L10 NiFe (P4/mmm), substitutional Pb impurity at the Ni site (Pb_Ni), 1/16 substitution; r2SCAN+rVV10; density of states within about 0.4 eV of the Fermi level 0.605 states/eV per atom; spin polarisation near the Fermi level -51.35 %; largest spin moment on one atom 2.953 μB
In2Ga2P3As (P3m1); r2SCAN+D3(BJ); theoretical smallest direct gap 0.601 eV
Pd5Zn2Si (Pbam), (100) surface, 10.7 Å film; PET-OMAD-S (machine-learned potential); surface energy 1.56 J/m2
In3 Ir1 Rh1 Ti3 (P3), substitutional Ru impurity at the Rh site (Ru_Rh), 1/6 substitution; DFT (r2SCAN); substitution energy 0.40 eV
In2 O1 Sc4 (I4/mmm), neutral In antisite on the Sc site (In_Sc) (10-fold site), calculated in a cell of 35 atoms; hybrid DFT (HSE06); density of states within about 0.4 eV of the Fermi level 0.274 states/eV per atom
Fe4Ni5 (I4/mmm), (100) surface, 3.8 Å film; DFT (r2SCAN); surface energy 2.54 J/m2
Ca2 O5 S1 Ti2 (Fmm2); DFT (PBEsol) (remark: doubtful); mean electron mass 1.84 m_e
Mg1 Pb4 S2 Se3 (R3m), (11-20) facet, d_slab = 6.2 Å; HISS+SOC (remark: doubtful: the cells may differ in a second way, such as a distortion that only some of them made, so their differences needn't come from the stated change); electron affinity 4.23 eV
NiSb2O6 (P42/mnm), (100) surface, 9.3 Å film; HISS; ionization energy 9.43 eV
Ni1 O4 W1 (P2_1/c), (001) facet, d_slab = 10.0 Å; hybrid DFT (HSE06); largest spin moment on one atom 1.727 μB
Cu1 Pd3 Se6 (R3), substitutional Cl impurity at the Se site (Cl_Se) (site 1 of 2), 1/24 substitution; optB88-vdW; density of states within about 0.4 eV of the Fermi level 0.468 states/eV per atom
C3 N5 Nb5 V3 (P3m1); WC; energy of formation -1.04 eV/atom
Au3 Cu1 Ir2 Ni10 (Pmmm); SevenNet-l3i5 (machine-learned potential); energy of formation 0.14 eV/atom
Mo3 Nb1 (Fm-3m), (110) facet, d_slab = 11.2 Å; r2SCAN+D3(BJ)-ATM (remark: doubtful); density of states within about 0.2 eV of the Fermi level 0.707 states/eV per atom
Fe3Ge (Pm-3m), (111) surface, 4.2 Å film; PET-OMat-S (machine-learned potential); surface energy 1.58 J/m2
Al2 Ge1 S1 (I-42d), (110) facet, d_slab = 9.9 Å; DFT (PBEsol); surface energy 0.70 J/m2
Ag1 Al6 Cu1 Ni2 (P3m1), neutral Al-site vacancy (V_Al) (next to 1 Ag, 6 Al and 4 Ni), calculated in a cell of 40 atoms; DFT (r2SCAN); density of states within about 0.4 eV of the Fermi level 0.209 states/eV per atom
Au3 Hf3 Ir2 (P-62m), substitutional Pd impurity at the Au site (Pd_Au), 1/9 substitution; DFT (PBEsol); substitution energy -0.18 eV
Ba2PtNi (R3m), (11-20) surface, 6.5 Å film; DFT (LDA); density of states within about 0.2 eV of the Fermi level 0.903 states/eV per atom
Ga1 In6 N8 Sc1 (C2/m), neutral Ga antisite on the In site (Ga_In) (site 2 of 3), 32-atom supercell, referenced to the pure elements; AM05 (remark: doubtful: it includes the strain energy of another functional's geometry); defect formation energy -0.35 eV
Ge1 Si2 Ti6 (P31m), neutral Ti-site vacancy (V_Ti) (4-fold site), calculated in a cell of 54 atoms; DFT (r2SCAN); mean outward shift of the defect site's first shell of neighbours -0.201 Å; largest shift of a host atom 0.361 Å
Ga1 Nb6 Pd1 (Pm-3); DFT (r2SCAN); density of states within about 0.4 eV of the Fermi level 1.181 states/eV per atom
ordered Mg0.4Cd0.6Te (I-4m2), (100) facet, d_slab = 9.2 Å; HLE17; theoretical smallest direct gap 2.412 eV; vs measured: Mg0.4Cd0.6Te (alloy, F-43m): band gap 2.35 eV (film, 5 K)
Mo2 Ta1 Ti2 (R-3m); EAM (force field); bulk modulus 165 GPa
Al2 Hf1 Ti2 (P4/mbm), (100) facet, d_slab = 11.1 Å; r2SCAN+SOC; theoretical band gap 0.00 eV
Fe1 Ir4 Ru1 (Pmmm), neutral Ru-site vacancy (V_Ru), 36-atom supercell, referenced to the pure elements; DFT (r2SCAN); defect formation energy 2.11 eV
Al8 Co1 Hf2 (Cmmm), substitutional Pb impurity at the Al site (Pb_Al) (site 1 of 3), 1/24 substitution; r2SCAN+rVV10; density of states within about 0.4 eV of the Fermi level 0.352 states/eV per atom
gamma′-Ni3Al (Pm-3m), Fe substituting for Ni, 1 in 24; DFT (PBEsol); density of states within about 0.4 eV of the Fermi level 0.903 states/eV per atom; spin polarisation near the Fermi level -25.44 %; net spin moment of the cell 7.822 μB; largest spin moment on one atom 2.632 μB
Mg1 Pd9 Ti2 (P4/mmm), neutral Pd antisite on the Mg site (Pd_Mg), 48-atom supercell, referenced to the pure elements; DFT (PBEsol) (remark: doubtful); defect formation energy 2.00 eV
Al5 As5 Ga1 P1 (Pmm2), neutral As-site vacancy (V_As) (site 3 of 5), calculated in a cell of 24 atoms; DFT (r2SCAN); mean outward shift of the defect site's first shell of neighbours -0.150 Å; largest shift of a host atom 0.874 Å
Ge1 Mn1 Sc1 (I4/mmm), (001) facet, d_slab = 20.1 Å; DFT (LDA); net moment 0.45 μB/atom
Pt3 Rh1 V2 (Pmm2); hybrid DFT (HSE06); theoretical band gap 0.00 eV